With r2SCAN+rVV10, we obtain for Sn<sub>2</sub>NaCsSe<sub>5</sub> in Cc, #9 an E<sub>f</sub> of -0.80 eV/atom. With r²SCAN, we obtain for Fe<sub>6</sub>Na<sub>5</sub>Ge<sub>2</sub>As<sub>4</sub> in Cm, #8 a highest magnetic moment on any atom of 2.94 Bohr magnetons. When Cu3LuS3 (trigonal, P-3) is measured, the band gap is 1.5 eV (thermal gap from conductivity). Calculations on Cu<sub>3</sub>LuS<sub>3</sub> in R-3, #148 with HSE yield a theoretical energy band gap of 2.46 eV. Calculations on O3-TiNaO<sub>2</sub> in R-3m, #166 (bands: r2scan, kelvin: 600) with r2SCAN+DMFT on the frontier bands at 600 K, paramagnetic yield a theoretical electronic gap of the paramagnetic phase from dynamical mean-field theory applied to the frontier bands of 1.2 eV and a long-lived local moment along one axis from paramagnetic DMFT on the frontier bands of 1 Bohr magnetons. With r2SCAN+U, we obtain for Eu<sub>2</sub>Ba<sub>2</sub>Sb<sub>2</sub>O in I4/mmm, #139 a ΔE(2+ → 3+) of 1.26 eV per ion and a volume contraction on going from the divalent to the trivalent state of 5.7 %. With r²SCAN, we obtain for GaNi<sub>2</sub>Li in Fm-3m, #225 a highest magnetic moment on any atom of 0.20 Bohr magnetons, a μ<sub>0M</sub> of 0.09 T, a Fermi-level spin polarization magnitude of 38 % and a min(E<sub>non</sub>-FM) − E<sub>FM</sub> of 5.7 meV per magnetic atom. With GGA-PBE, we obtain for Cs4HfSe4 in P-421c an E<sub>f</sub> of -1.31 eV/atom. When CuCl (F-43m) is measured, the band gap is 3.4 eV. Calculations on zincblende copper monochloride with PBE0 yield a PBE0 band gap of 3.15 eV. With HSE, we obtain for K4SrAs2 in R-3m a theoretical energy band gap of 0.00 eV. Calculations on NiSc<sub>2</sub>Sb<sub>2</sub> in I-42d, #122 with GGA-PBE yield a volumetric mass density of 5.91 g/cm^3, an E<sub>compound</sub> − E<sub>competing</sub> phases of 44 meV/atom, an atomization energy per atom of 4.55 eV/atom and a D(E<sub>F</sub>) of 0.22 per eV per atom. Calculations on Hg<sub>3</sub>Na<sub>2</sub>S<sub>4</sub> in P-1, #2 with r2SCAN+rVV10 yield a net magnetic moment μ of 0.00 μB per atom. With GGA-PBE, we obtain for Ti<sub>3</sub>MgN in Pm-3m, #221 a volumetric mass density of 4.10 g/cm^3, an E<sub>compound</sub> − E<sub>competing</sub> phases of 80 meV/atom, an atomization energy per atom of 5.24 eV/atom and a D(E<sub>F</sub>) of 0.62 per eV per atom. With r²SCAN, we obtain for VCo2Pt2 in P4/m a volumetric mass density of 14.04 g/cm^3, an atomization energy per atom of 5.39 eV/atom and a D(E<sub>F</sub>) of 0.812 per eV per atom. Experiment gives BPO4 (P3121) a volume of 9.48 Å³/atom (diffraction). With r²SCAN, we obtain for boron orthophosphate in C222<sub>1</sub>, #20 a cell volume per atom of 10.2 Å^3/atom. Experimentally, Ni0.5Pt0.5 (alloy, Fm-3m) has a saturation moment per atom of 0.22 μB (average moment per atom). With GGA-PBE, we obtain for L10 PtNi a net magnetic moment μ of 0.54 μB per atom. With r2SCAN+U, we obtain for manganic chloride in C2/c, #15 an E<sub>f</sub> of -1.17 eV/atom.